{"compound": "HfN", "space_group": "P63/mmc", "method": "r²SCAN", "atomic volume [A^3/atom]": 11.6, "experiment": "HfN (Fm-3m): volume = 11.53 Å³/atom (diffraction)"}
{"compound": "ZrZnGa2", "space_group": "P4/mmm", "method": "GGA-PBEsol", "line resistivity at 8 nm linewidth and 300 K (square cross-section) [μΩ cm]": 22.7}
{"compound": "LiBaNiGe", "space_group": "Cmcm, orthorhombic", "method": "r²SCAN", "E_f [eV atom⁻¹]": -0.31}
{"compound": "KF3", "space_group": "I4/mcm", "method": "r2SCAN+rVV10", "mass per unit volume [g/cm^3]": 2.63, "energy above the lowest-energy combination of other phases [meV/atom]": 14, "atomization energy per atom [eV atom⁻¹]": 2.49}
{"compound": "SrHSeBr", "space_group": "C2/m, monoclinic", "method": "HSE", "calculated lowest direct bandgap [eV]": 4.27}
{"compound": "Lu3In3SiF22", "space_group": "Fm-3m", "system": "compare: mixture", "method": "GGA-PBEsol", "GGA-PBEsol atomic volume [A^3/atom]": 16.21, "PBEsol formation energy [eV atom⁻¹]": -3.239}
{"compound": "HgZn(SeCN)4", "space_group": "I-4, tetragonal", "method": "r²SCAN", "calculated lowest direct bandgap [eV]": 2.92}
{"compound": "CsCl-type TlI", "space_group": "Pm-3m", "method": "G0W0 with spin-orbit coupling", "calculated E_gap [eV]": 1.97, "experiment": "TlI (Cmcm): band gap = 2.79 eV"}